Within PBE, ScMnNi₄In₂ in R3̄m, no. 166 (under biaxial strain of +1.5% in the (0001) plane, other dimensions fixed) is found to have a mean distance to the nearest neighbour of 2.620 Å, a shortest distance from Ni to its first shell of neighbours of 2.586 Å and a longest distance from Ni to its first shell of neighbours of 3.224 Å.

Zn₃S₂Se in R3, no. 146 was studied in PBEsol, where its hole mass (harmonic mean over directions) equals 0.363 m_e.

PdNi₂ in I4/mmm, no. 139 was studied in PET-OMat-S (machine-learned potential), where its lowest optical phonon at the zone centre (negative if imaginary) equals 144.4 cm⁻¹.

Within PBE, Na₂H₂AsI in Pm, no. 6 is found to have a mean distance from the As site to its first shell of neighbours of 1.550 Å.

Experiment gives BN (hexagonal (layered), P63/mmc) a smallest direct gap of 6.42 eV (film, 300 K, photocurrent excitation spectroscopy). BN in P-6m2 (+4.5% biaxial strain in the (0001) plane, other dimensions held) was studied in rev-vdW-DF2, where its theoretical smallest direct gap equals 4.043 eV.

RuNbO₄ in Cmmm, no. 65 was studied in SevenNet-0 (machine-learned potential) (remark: without LO-TO splitting), where its highest zone-center phonon equals 618 cm-1.

Within r2SCAN, ScGaGeSiO₇ in P1, no. 1 (-1% equibiaxial strain in (001)) (remark: doubtful) is found to have a hole mass (harmonic mean over directions) of 2.103 m_e.

In experiments on MgSnN2 (alloy, Fm-3m) at ambient pressure, the band gap is 2.3 eV. Within HSE06, MgSnN₂ in P3m1, no. 156 (at 4 GPa) is found to have a theoretical smallest direct gap of 0.864 eV.

Within PBE, La₂ScAlO₆ in P4/mmm, no. 123 (at 3 GPa) is found to have a volume of 12.1 Å³/atom.

Mg₃ZnSn₂O₈ in R3̄m, no. 166 was studied in MACE-MPA-0 (machine-learned potential) (remark: without LO-TO splitting), where its highest zone-center phonon equals 662 cm-1.

Pb₂ZrSnO₆ in R3m, no. 160 was studied in LAK, where its theoretical smallest direct gap equals 3.610 eV.

SnCdO2 in P4mm (on the lattice of SnMgO2) was studied in r2SCAN+D3(BJ), where its mean distance to the nearest neighbour equals 2.170 Å and its mean distance from the Cd site to its 4 nearest neighbours equals 2.231 Å.

CaTiO₂S in P4/mmm, no. 123 was studied in PBE, where its bulk modulus equals 119 GPa.

Within PBE+U, EuAgSi₂ in I4₁/amd, no. 141 is found to have a magnetic moment of 0.00 μB/atom.

C in Fmmm, no. 69 (+2% uniaxial deformation along [100]) was studied in LDA, where its energy relative to the unstrained cell equals 9.863 meV/atom and its uniaxial stress, positive in tension equals 20.88 GPa.

Experiment gives MgSiO3 (Pbca) a volume of 10.42 Å³/atom (diffraction). Within rigid-ion Morse (force field), high-temperature clinoenstatite (MgSiO₃) in C2/c, no. 15 is found to have a volume of 11.0 Å³/atom.

Measurements on SiSe2 (Ibam) find a volume of 28.25 Å³/atom (diffraction). SiSe₂ in P3₂21, no. 154 was studied in LDA, where its volume equals 24.0 Å³/atom.

Sn3SSe5 in P3m1 (-1.5% uniaxial strain along [0001]) was studied in LDA (remark: doubtful: the gap is so narrow that the bands may be inverted), where its electron effective mass equals 0.25 m_e.

CaSi₆N₈ in Imm2, no. 44 was studied in PBEsol (remark: without LO-TO splitting), where its highest zone-center phonon equals 1078 cm-1.

Within rigid-ion Morse (force field), NiZnTi2O6 in R3 is found to have a volume of 10.4 Å³/atom.

Within PBE, Si₂CO₆ in C2, no. 5 is found to have an electron effective mass of 0.76 m_e.

Within PBEsol, BaMgF₄ in R3̄m, no. 166 is found to have a formation energy of -3.50 eV/atom.

FeCo₉ in P6̄m2, no. 187 was studied in PBEsol, where its density of states within about 0.2 eV of the Fermi level equals 0.935 states/eV per atom, its spin polarisation near the Fermi level equals -62.05 % and its largest spin moment on one atom equals 2.441 μB.

Within PBE+U, K₂Na₄MnO₅ in Cmcm, no. 63 is found to have a largest spin moment on one atom of 3.150 μB.

Within LDA, VSeTe in P3̄m1, no. 164 (ordered P3̄m1 structure with 10% unlike-atom pairs) is found to have a magnetic moment of 0.20 μB/atom.

Within MACE-MPA-0+D3(BJ) (machine-learned potential), La₄Y₂O₉ in C2/m, no. 12 (-0.75% equibiaxial strain in (100)) is found to have an energy relative to the unstrained cell of 0.814 meV/atom and a mean in-plane stress, positive in tension of -1.148 GPa.

As measured, unstrained Ga2O3 (α (corundum type), R-3c) has a = 4.979, c = 13.429 Å (297 K, X-ray diffraction). As measured, unstrained Ga2O3 (α (corundum), R-3c) has a density of 6.4762 g/cm³ (297 K, X-ray density). Within PBEsol, α-Ga₂O₃ in R3̄c, no. 167 (+3% equibiaxial strain in (0001)) is found to have a lattice constant a of 5.155 Å, a lattice constant c of 13.15 Å, a density of 6.169 g/cm³, a mean distance to the nearest neighbour of 1.964 Å, a shortest distance from Ga to its first shell of neighbours of 1.964 Å and a longest distance from Ga to its first shell of neighbours of 2.105 Å.

Ba₂ZrTiO₆ in P4/mmm, no. 123 (+3% equibiaxial strain in (100)) was studied in PBE, where its volume equals 14.7 Å³/atom.

Within PBEsol, pyrochlore-type La₂Zr₂O₇ (uniaxially strained by +1% along [111], zero transverse strain) is found to have an energy relative to the unstrained cell of 1.149 meV/atom and a uniaxial stress, positive in tension of 2.869 GPa.

Ge₂Ga₂O₅ in P3̄m1, no. 164 was studied in PBE (remark: doubtful: it includes the strain energy of another functional's geometry), where its formation energy equals -1.15 eV/atom.

A freestanding sheet of ScGe₂SbSe₅ was studied in PBEsol, where its theoretical band gap equals 0.70 eV.

Within vdW-DF2, InAlSn₄N₂ in P6̄m2, no. 187 (remark: doubtful: it includes the strain energy of another functional's geometry) is found to have a formation energy of 0.51 eV/atom.